Within PBE+D3(BJ), a (10-10)-oriented wurtzite MgSe surface (7.3 Å slab) (remark: doubtful: it includes the strain energy of another functional's geometry) is found to have a surface formation energy of 0.57 J/m^2.
a (100)-oriented orthorhombic ordered GaP0.5As0.5 surface [No. 31] (5.9 Å slab) was studied in revPBE+D3(BJ), where its surface formation energy equals 0.96 J/m^2.
Within PBE, neutral interstitial H (H(i)) in cubic Ta4Co2N [No. 227] (28-atom supercell) is found to have a DOS near EF (about ±0.4 eV) of 0.879 states/eV per atom, a spin polarization ratio near the Fermi energy of -10.01 %, a total magnetic moment per cell of 7.848 Bohr magnetons and a largest atomic spin magnetic moment of 0.738 Bohr magnetons.
Within PBEsol, monoclinic ordered CdAs1.5P0.5 [No. 5] is found to have a CBM effective mass of 0.23 mₑ.
Within PET-MAD-S 1.6 (machine-learned potential), a substitutional Bi impurity at the Si site (Bi(Si)) in cubic SrSi2 [No. 212] (1 of 16 replaced) is found to have a substitution energy E_sub of 0.67 eV.
Within revPBE+D3(BJ), a freestanding sheet of ordered BiBrCl0.5I1.5 (remark: doubtful) is found to have a conduction band minimum below the vacuum level of 4.03 eV.
Within WC, zinc-blende GaN [F-43m] is found to have a calculated VBM–CBM gap of 1.48 eV. Experiment gives GaN (F-43m) a band gap of 3.27 eV (zinc-blende, approximate value).
a (100)-oriented tetragonal ordered Cd0.2Hg0.8Se surface [No. 119] (8.9 Å slab) was studied in PBE, where its E_vac − E_VBM equals 5.41 eV.
rhombohedral MnFe3 [No. 166] was studied in MEAM (force field) (remark: without LO-TO splitting), where its highest-frequency Γ mode without LO–TO splitting equals 249 cm-1.
Within PBEsol, a (11-20)-oriented trigonal ordered InP0.5Sb0.5 surface [No. 156] (6.6 Å slab) is found to have an E_vac − E_VBM of 5.04 eV.
Within LDA, a (100)-oriented orthorhombic ordered In0.5Ga0.5P surface [No. 31] (6.0 Å slab) is found to have a conduction band minimum below the vacuum level of 4.66 eV.
monoclinic ordered CdSe0.1S0.1Te0.8 [No. 6] was studied in Stillinger-Weber (force field), where its polycrystalline shear wave velocity equals 1.947 km s⁻¹ and its θD from elastic constants equals 203.1 K.
Within PBEsol, the (010) surface of TiPdSi2 [Pmc21] (14.3 Å film) is found to have a DOS near EF (about ±0.2 eV) of 0.592 states/eV per atom.
Within PBE, monoclinic ordered Zr0.5Ti0.5O2 [No. 4] is found to have a calculated lowest direct bandgap of 2.661 eV. Measurements on Zr0.5Ti0.5O2 (alloy, Pbcn) find a band gap of 3.65 eV (diffuse reflectance at room temperature).
CdI2-type PtSe2 (at a (0001) biaxial strain of -2%) was studied in PBE+D3(BJ), where its DOS near EF (about ±0.4 eV) equals 0.259 states/eV per atom.
Within r2SCAN, a substitutional Zr impurity at the W site (Zr(W)) in orthorhombic NbWCN [No. 25] (at a (010) biaxial strain of -4.5% (ordered structure's axes), site fraction 1/8) is found to have a substitution energy E_sub of -0.60 eV.